{"formula": "cubic Ca3MgO4", "sg": "No. 221", "xc": "DFT (r2SCAN)", "volume [Å^3/atom]": 13}
{"formula": "Ga5GeSb3Te", "sg": "P1", "xc": "r2SCAN+rVV10", "volume [Å^3/atom]": 28}
{"formula": "Mg3HgSe4", "sg": "P-43m", "xc": "DFT (r2SCAN)", "volume [Å^3/atom]": 27}
{"formula": "tetragonal BaGaN", "sg": "No. 129", "xc": "DFT (r2SCAN)", "volume [Å^3/atom]": 22}
{"formula": "orthorhombic SiSe (silicon monoselenide)", "sg": "No. 53", "xc": "DFT (r2SCAN)", "volume [Å^3/atom]": 28}
{"formula": "tetragonal Li2Mg2Ag5", "sg": "No. 139", "xc": "DFT (r2SCAN)", "volume [Å^3/atom]": 17}
{"formula": "monoclinic BiTeO4", "sg": "No. 9", "xc": "DFT (r2SCAN)", "volume [Å^3/atom]": 14}
{"formula": "Fe5Co4Ge", "sg": "C2/m", "xc": "DFT (r2SCAN)", "volume [Å^3/atom]": 12}
{"formula": "monoclinic YHfF7", "sg": "No. 4", "xc": "DFT (r2SCAN)", "volume [Å^3/atom]": 15}
{"formula": "monoclinic Ba7PbW16O48", "sg": "No. 12", "xc": "r2SCAN+U", "volume [Å^3/atom]": 16}
{"formula": "Sc23WSe24S24", "sg": "P1", "xc": "DFT (r2SCAN)", "volume [Å^3/atom]": 21}
{"formula": "Ti4NbGe3", "sg": "P-31m", "xc": "DFT (r2SCAN)", "volume [Å^3/atom]": 16}
{"formula": "orthorhombic ZrAuZn2", "sg": "No. 63", "xc": "DFT (r2SCAN)", "volume [Å^3/atom]": 17}
{"formula": "triclinic Hf7RuO16", "sg": "No. 1", "xc": "DFT (r2SCAN)", "volume [Å^3/atom]": 11}
{"formula": "triclinic CaVP2O7", "sg": "No. 2", "xc": "r2SCAN+U", "volume [Å^3/atom]": 12}
{"formula": "trigonal SrMg2P2", "sg": "No. 164", "xc": "r2SCANh", "volume [Å^3/atom]": 23}
{"formula": "tetragonal YAg4Al2", "sg": "No. 139", "xc": "DFT (r2SCAN)", "volume [Å^3/atom]": 18}
{"formula": "cubic Sr4Bi3", "sg": "No. 220", "xc": "r2SCAN+rVV10", "volume [Å^3/atom]": 37, "observed": "volume 36.81 Å³/atom (diffraction)"}
{"formula": "orthorhombic Ta4Ni9Cu3", "sg": "No. 25", "xc": "DFT (r2SCAN)", "volume [Å^3/atom]": 12}
{"formula": "orthorhombic W2B3", "sg": "No. 44", "xc": "DFT (r2SCAN)", "volume [Å^3/atom]": 10}
{"formula": "tetragonal Cs2Te4O9 (cesium tetratellurite)", "sg": "No. 122", "xc": "DFT (r2SCAN)", "volume [Å^3/atom]": 20}
{"formula": "orthorhombic BaPdSb2", "sg": "No. 63", "xc": "r2SCAN+rVV10", "volume [Å^3/atom]": 28}
{"formula": "HgBiSb", "sg": "P3m1", "xc": "DFT (r2SCAN)", "volume [Å^3/atom]": 32}
{"formula": "monoclinic HfMoSb4", "sg": "No. 8", "xc": "r2SCANh", "volume [Å^3/atom]": 23}
{"formula": "tetragonal Dy2AuBi4", "sg": "No. 115", "xc": "r2SCAN+rVV10", "volume [Å^3/atom]": 28}
{"formula": "hexagonal Zr5Sn3", "sg": "No. 193", "xc": "DFT (r2SCAN)", "volume [Å^3/atom]": 23}
{"formula": "trigonal Al72AsO72N23", "sg": "No. 156", "xc": "DFT (r2SCAN)", "volume [Å^3/atom]": 9}
{"formula": "3C-gallium(III) phosphide", "xc": "DFT (r2SCAN)", "volume [Å^3/atom]": 20, "observed": "volume 20.24 Å³/atom (diffraction)"}
{"formula": "tetragonal LiPdSn4", "sg": "No. 140", "xc": "r2SCAN+rVV10", "volume [Å^3/atom]": 22}
{"formula": "Ba24Sn7RuO40", "sg": "C2", "xc": "DFT (r2SCAN)", "volume [Å^3/atom]": 19}
{"formula": "CoSnAs", "sg": "P21/c", "xc": "r2SCAN+rVV10", "volume [Å^3/atom]": 18}
{"formula": "monoclinic RaSr11V24O72", "sg": "No. 6", "xc": "DFT (r2SCAN)", "volume [Å^3/atom]": 13}